| Compound | Space group | System | Theory | Remark | Result | expt. |
|---|---|---|---|---|---|---|
| Mn4HgSeTe4 | I-4 | - | MS0 | not the ground state | largest spin moment on one atom 4.495 μB | - |
| TiAl | Fd-3m | - | r²SCAN+D3(BJ)-ATM | - | volume 16 Å³/atom | - |
| herzenbergite (SnS) | - | at 4.5 GPa | r²SCAN+rVV10 | - | volume 22 Å³/atom | SnS (Pnma) at ambient pressure: volume = 24.19 Å³/atom (diffraction) |
| PdB | I4/mmm | - | DFT-PBEsol | - | lowest optical phonon at the zone centre (negative if imaginary) 103.2 cm⁻¹ | - |
| orthorhombic SrCuO₂ | - | at 5 GPa | DFT-PBEsol | - | volume 13 Å³/atom | - |
| Zn5Ag | P4/mmm | - | DFT-PBEsol | - | volume 14 Å³/atom | - |
| W₃Rh₅ | No. 38 | - | DFT-PBEsol | - | elastic Debye temperature 444.6 K | - |
| GaTaO4 | Cmmm | - | RS-DDH | - | calculated smallest direct gap 4.036 eV | - |
| Ir₃P₃I₅Cl | No. 157 | - | vdW-DF2 | - | highest zone-centre vibration of the computed cell 410.5 cm⁻¹ | - |
| CuHg₂InTe₄ | No. 8 | - | MACE-MPA-0 (machine-learned potential) | - | formation energy -0.2 eV/atom | - |
| CuSn₅ | No. 65 | - | PET-OMat-S (machine-learned potential) | - | lowest optical phonon at the zone centre (negative if imaginary) -31.34 cm⁻¹ | - |
| Ti6PtSn | Pm-3 | - | PET-MAD-S 1.6 (machine-learned potential) | - | lowest optical phonon at the zone centre (negative if imaginary) 106.8 cm⁻¹ | - |
| D022 NbAl₃ | No. 139 | -2.4% biaxial strain in the (110) plane | optB88-vdW | - | density of states within about 0.2 eV of the Fermi level 0.155 states/eV per atom; mean Fermi velocity 2.816 10⁵ m/s; energy relative to the unstrained cell 18.89 meV/atom; mean in-plane stress, positive in tension -8.224 GPa | - |
| Mg₅PdSn | No. 123 | - | DFT-r2SCAN | - | formation energy -0.3 eV/atom | - |
| wurtzite MgSe | P63mc | +2.25% uniaxial strain along [1-100], other dimensions held | DFT-PBEsol | - | lowest optical phonon at the zone centre (negative if imaginary) 55.91 cm⁻¹ | - |
| Zr3Pd4As4 | I-42m | - | HISS | - | calculated band gap 0.7 eV | - |
| Ta₂Al₃ | No. 12 | - | MS-PBEl | - | density of states within about 0.2 eV of the Fermi level 0.421 states/eV per atom | - |
| ScGe | No. 63 | +1.6% biaxial strain in the (001) plane | DFT-r2SCAN | - | volume 19 Å³/atom | - |
| AgInTe₂ | No. 115 | - | DFT (LDA) | - | formation energy -0.2 eV/atom | AgInTe2 (I-42d): formation enthalpy = -123 kJ/mol, or -0.3187 eV/atom |
| Ba2Au2Sn | Immm | - | MACE-MPA-0 (machine-learned potential) | - | formation energy -0.7 eV/atom | - |
| TiSeHI | No. 160 | - | PBE0 | - | calculated band gap 2.2 eV | - |
| orthorhombic CsPbBr₃ | - | +1.6% uniaxial strain along [010] | DFT-PBEsol | - | calculated band gap 2.7 eV | - |
| HfTiAl6 | P-6m2 | - | DFT-r2SCAN | - | formation energy -0.3 eV/atom | - |
| Ba₄Au₂AsP | No. 10 | - | HISS | - | calculated smallest direct gap 1.219 eV | - |
| Mg₆Al₂N | No. 225 | - | DFT-HSE06 | - | lowest optical phonon at the zone centre (negative if imaginary) 114.1 cm⁻¹ | - |
| LaSO | No. 139 | - | DFT-r2SCAN | without LO-TO splitting | highest zone-center phonon frequency 501 cm-1 | LaSO (Cmce): highest zone-centre phonon = 498 cm⁻¹ (powder, Raman) |
| Ir₂Si | No. 225 | - | DFT (LDA) | - | density of states within about 0.2 eV of the Fermi level 0.799 states/eV per atom; mean Fermi velocity 6.731 10⁵ m/s; shear modulus (Hill average) 76.99 GPa; Young's modulus (Hill average) 212.1 GPa; elastic constant C11 494.0 GPa; elastic constant C12 186.1 GPa | - |
| ordered Al₀.₂₅Ga₀.₇₅Te | No. 221 | - | HISS | doubtful | energy of mixing from GaTe and AlTe in the Fm-3m structure -13.19 meV/atom | - |
| Ir5Al4Ge | P4/mmm | -2% uniaxial strain along [110] | DFT-HSE06 | - | volume 13 Å³/atom | - |
| Cs2La2SSe3 | P3m1 | - | DFT-PBEsol | - | bulk modulus 36 GPa | - |
| half-Heusler ZrPdSn | - | - | DFT (LDA) | - | calculated smallest direct gap 1.037 eV | - |
| V₅Ni | No. 10 | - | DFT-HSE06 | - | volume 13 Å³/atom | - |